{"compound": "RhGa3", "space_group": "P42/mnm", "method": "PBEsol", "lattice parameter a [angstrom]": 6.462, "c-axis lattice parameter [angstrom]": 6.542, "lab value": "a = 6.481, c = 6.527 Å (powder XRD)"}
{"compound": "orthorhombic antimony tetroxide (SbO2)", "space_group": "Pna2_1, no. 33", "method": "r2SCAN0", "lattice parameter a [angstrom]": 5.407, "cell parameter along the b axis [angstrom]": 4.802, "c-axis lattice parameter [angstrom]": 11.769, "lab value": "a = 5.436, b = 4.81, c = 11.76 Å (diffraction, on the paper's own axes)"}
{"compound": "monoclinic osmium digermanide (OsGe2)", "space_group": "C2/m, no. 12", "method": "PBE+D3", "lattice parameter a [angstrom]": 9.020, "cell parameter along the b axis [angstrom]": 3.094, "c-axis lattice parameter [angstrom]": 7.686, "unit cell parameter beta [deg]": 119.16}
{"compound": "cubic calcium fluoride (CaF2)", "space_group": "Fm-3m, no. 225", "method": "HSE06", "lattice parameter a [angstrom]": 5.468, "lab value": "a = 5.463 Å"}
{"compound": "PdPb2", "space_group": "I4/mcm", "method": "PBEsol", "lattice parameter a [angstrom]": 6.874, "c-axis lattice parameter [angstrom]": 5.819, "lab value": "a = 6.865, c = 5.844 Å (diffraction)"}
{"compound": "Th3N4", "space_group": "R-3m", "method": "LAK", "lattice parameter a [angstrom]": 3.891, "c-axis lattice parameter [angstrom]": 28.036, "lab value": "a = 3.871, c = 27.385 Å (hR7)"}
{"compound": "triclinic Hg7InS6Cl5", "space_group": "P-1, no. 2", "method": "BLYP", "remark": "it relaxed far from the starting structure", "lattice parameter a [angstrom]": 8.023, "cell parameter along the b axis [angstrom]": 11.662, "c-axis lattice parameter [angstrom]": 14.730, "interaxial angle alpha [deg]": 111.68, "unit cell parameter beta [deg]": 108.48, "angle between the a and b axes [deg]": 88.36}
{"compound": "CdI2-type titanium dichloride", "space_group": "P-3m1, no. 164", "method": "r2SCAN+U+rVV10", "remark": "it relaxed far from the starting structure", "lattice parameter a [angstrom]": 3.705, "c-axis lattice parameter [angstrom]": 5.792, "lab value": "a = 3.561, c = 5.875 Å"}
{"compound": "orthorhombic palladium diselenide", "method": "HSE06+D3", "lattice parameter a [angstrom]": 5.700, "cell parameter along the b axis [angstrom]": 5.817, "c-axis lattice parameter [angstrom]": 7.551, "lab value": "a = 5.741, b = 5.866, c = 7.691 Å (powder, on the paper's own axes)"}
{"compound": "orthorhombic dimolybdenum carbide", "method": "HSEsol", "lattice parameter a [angstrom]": 4.670, "cell parameter along the b axis [angstrom]": 5.970, "c-axis lattice parameter [angstrom]": 5.155, "lab value": "a = 4.733, b = 6.029, c = 5.205 Å (orthorhombic beta phase, 300 K, Pbcn setting, powder XRD, on the paper's own axes)"}
{"compound": "tetragonal RhSn2", "space_group": "I4/mcm, no. 140", "method": "AM05", "lattice parameter a [angstrom]": 6.395, "c-axis lattice parameter [angstrom]": 5.652, "lab value": "a = 6.41, c = 5.656 Å (diffraction)"}
{"compound": "rhombohedral LuCo3", "space_group": "R-3m, no. 166", "method": "rVV10", "lattice parameter a [angstrom]": 4.945, "c-axis lattice parameter [angstrom]": 24.176, "lab value": "a = 4.955, c = 24.101 Å (PuNi3 type, X-ray diffraction)"}
{"compound": "cubic perovskite calcium zirconate", "method": "PBE", "lattice parameter a [angstrom]": 4.135, "lab value": "a = 4.02 Å (diffraction)"}
{"compound": "cotunnite (lead chloride)", "space_group": "Pnma, no. 62", "method": "r2SCAN+D3", "lattice parameter a [angstrom]": 7.594, "cell parameter along the b axis [angstrom]": 4.527, "c-axis lattice parameter [angstrom]": 9.080, "lab value": "a = 7.605 Å (compiled crystal data, on the paper's own axes)"}
{"compound": "monoclinic Ba(IO3)2·H2O", "space_group": "C2/c, no. 15", "method": "HSE06", "lattice parameter a [angstrom]": 13.406, "cell parameter along the b axis [angstrom]": 8.176, "c-axis lattice parameter [angstrom]": 8.989, "unit cell parameter beta [deg]": 131.41, "lab value": "b = 7.981 Å (single crystal, 295 K, single-crystal X-ray diffraction, on the paper's own axes)"}
{"compound": "FeB-type YNi", "space_group": "Pnma", "method": "r2SCANh", "lattice parameter a [angstrom]": 6.999, "cell parameter along the b axis [angstrom]": 4.248, "c-axis lattice parameter [angstrom]": 5.349, "lab value": "a = 7.156, b = 4.124, c = 5.515 Å (diffraction, on the paper's own axes)"}
{"compound": "orthorhombic bismuth niobate (BiNbO4)", "space_group": "Pnna, no. 52", "method": "r2SCAN0", "lattice parameter a [angstrom]": 5.660, "cell parameter along the b axis [angstrom]": 11.684, "c-axis lattice parameter [angstrom]": 4.981, "lab value": "a = 5.683, b = 11.717, c = 4.985 Å (diffraction, on the paper's own axes)"}
{"compound": "rhombohedral KAl3(SO4)2(OH)6", "space_group": "R-3m, no. 166", "method": "RPBE", "lattice parameter a [angstrom]": 7.161, "c-axis lattice parameter [angstrom]": 18.716, "lab value": "a = 7.02, c = 17.223 Å (alunite)"}
{"compound": "magnesium oxide (MgO)", "method": "PBE", "lattice parameter a [angstrom]": 4.254, "lab value": "a = 4.2 Å (fcc)"}
{"compound": "orthorhombic dicalcium germanide (Ca2Ge)", "space_group": "Pnma, no. 62", "method": "BLYP", "lattice parameter a [angstrom]": 7.817, "cell parameter along the b axis [angstrom]": 4.880, "c-axis lattice parameter [angstrom]": 9.142, "lab value": "a = 7.734, b = 4.834, c = 9.069 Å (diffraction, on the paper's own axes)"}
{"compound": "tetragonal diiron arsenide (Fe2As)", "space_group": "P4/nmm, no. 129", "method": "BLYP", "lattice parameter a [angstrom]": 3.913, "c-axis lattice parameter [angstrom]": 5.685, "lab value": "a = 3.634, c = 5.985 Å (Cu2Sb type)"}
{"compound": "monoclinic cadmium tetraphosphide (CdP4)", "space_group": "P2_1/c, no. 14", "method": "OFR2", "lattice parameter a [angstrom]": 5.249, "cell parameter along the b axis [angstrom]": 5.146, "c-axis lattice parameter [angstrom]": 7.626, "unit cell parameter beta [deg]": 99.18, "lab value": "a = 5.27, b = 5.19, c = 7.66 Å (X-ray diffraction, on the paper's own axes)"}
{"compound": "monoclinic BiCdO2Cl", "space_group": "P2_1/m, no. 11", "method": "LDA", "lattice parameter a [angstrom]": 5.930, "cell parameter along the b axis [angstrom]": 4.103, "c-axis lattice parameter [angstrom]": 7.460, "unit cell parameter beta [deg]": 100.64, "lab value": "a = 7.588, b = 4.14, c = 6.059 Å (293 K, powder X-ray diffraction, on the paper's own axes)"}
{"compound": "orthorhombic LaAl", "space_group": "Cmcm, no. 63", "method": "rev-vdW-DF2", "lattice parameter a [angstrom]": 9.424, "cell parameter along the b axis [angstrom]": 7.728, "c-axis lattice parameter [angstrom]": 5.720}